Sn3STe2 (space group P-3m1, #164), +2% [0001] uniaxial strain, lateral dimensions fixed by PBEsol => min. optical phonon freq. at Γ (imag. as negative) -28.76 cm-1
Ti2SnO6 (space group C2, #5), biaxially strained by +2% in the (001) plane by GW (G₀W₀@PBE) => calculated minimum direct band gap 5.735 eV
Cr7MoN8 (space group Cm, #8), biaxially strained by +0.75% in the (001) plane by PBE (remark: doubtful) => electronic DOS in a window of about ±0.4 eV centered on the Fermi energy 0.621 states/eV per atom, total energy per atom referenced to zero strain 1.398 meV per atom, average in-plane normal stress (+ tensile, − compressive) 3.608 GPa
PdNiSi2 (space group Pmm2, #25) by r2SCAN => calculated Eg 0.00 eV
CsKPb2Cl6 (space group P4/mmm, #123), cell parameters taken from CsKSn2Cl6 by HSE06@PBE => calculated minimum direct band gap 2.201 eV
tantalum pentoxide (Ta2O5) (space group Cmmm, #65) by r2SCAN => formation energy -3.10 eV/atom; vs expt.: Ta2O5 (phase not stated): formation enthalpy = -488.8 kcal/mol (298 K, combustion calorimetry)
Co3Pd2Si10 (space group C2/m, #12) by MACE-MPA-0 (machine-learned potential) => formation energy -0.37 eV/atom
HfZrO4 (space group P-4m2), -1.5% biaxial strain in the (100) plane by GW (G₀W₀@PBE) => calculated minimum direct band gap 5.914 eV
α-GeTe (space group R3m) by PBE => B0 33 GPa; vs expt.: bulk modulus = 49.9 GPa
Cs2LiBiBr6 (space group P4/mmm, #123), cell parameters taken from Cs2LiBiI6 by PBEsol => average nearest-neighbor distance 3.098 Å, average of the 2 shortest interatomic distances from the Br site 3.023 Å
AuAsF4 (space group Cmmm) by optB88-vdW => average electron effective mass 0.73 mₑ
CaSrHf2O6 (space group P4/mmm, #123), 5 GPa by HSE06@PBE => calculated Eg 5.63 eV
cobalt(II) bromide (CoBr2) (space group P-3m1, #164), ferromagnetic (0001) sheets with alternating magnetization by rev-vdW-DF2 => largest atomic spin magnetic moment 2.402 μB, energy relative to the ferromagnetically initialized state -14.63 meV per Co atom; vs expt.: CoBr2 (P-3m1): ordered moment = 2.8 μB (for Co, neutron diffraction)
BiSbSe3 (space group C2, #5) by WC => formation energy -0.26 eV/atom
Tl6AsSbO6 (space group Cm, #8) by PBE => formation energy -0.85 eV/atom
Ta2Si4C3Ge3 (space group P3m1) by rev-vdW-DF2 => density 6.488 g/cc, average nearest-neighbor distance 2.090 Å, unit-cell parameter a 3.318 Å, c 19.55 Å, mean distance between the Ta site and its first-shell neighbors 2.029 Å
FeNiS4 (space group P2/m, #10), -1% [100] uniaxial strain by MACE-MPA-0 (machine-learned potential) => total energy per atom referenced to zero strain 0.727 meV per atom, uniaxial normal stress (compression negative) -1.648 GPa
Ni3Au3Sn2 (space group P-6m2, #187) by MACE-MPA-0 (machine-learned potential) => formation energy 0.01 eV/atom
AgIn (space group P-6m2), +2% uniaxial strain along [11-20], other dimensions held by LDA => electronic DOS in a window of about ±0.2 eV centered on the Fermi energy 0.287 states/eV per atom, total energy per atom referenced to zero strain 2.345 meV per atom, uniaxial normal stress (compression negative) 1.877 GPa
ZrBeSi (space group P6_3/mmc, #194), (11-20) plane strained biaxially by -3%, remaining dimensions unchanged by PBEsol => total energy per atom referenced to zero strain 32.05 meV per atom, average in-plane normal stress (+ tensile, − compressive) -12.70 GPa
L12 Ni3Ge by PET-OMat-S (machine-learned potential) => min. optical phonon freq. at Γ (imag. as negative) 165.2 cm-1
La2Sc2Si3 (space group P-6m2, #187), 1.5 GPa by PBE => electronic DOS in a window of about ±0.2 eV centered on the Fermi energy 1.212 states/eV per atom
MnFePtNi (space group Pmmm, #47), -1.5% [001] uniaxial strain by MACE-MPA-0 (machine-learned potential) => total energy per atom referenced to zero strain 1.283 meV per atom, uniaxial normal stress (compression negative) -2.194 GPa
Hf2SnO6 (space group P-3m1, #164) by PBEsol => density 9.854 g/cc, average nearest-neighbor distance 2.172 Å, unit-cell parameter a 3.529 Å, c 8.931 Å, average of the 8 shortest interatomic distances from the Sn site 2.200 Å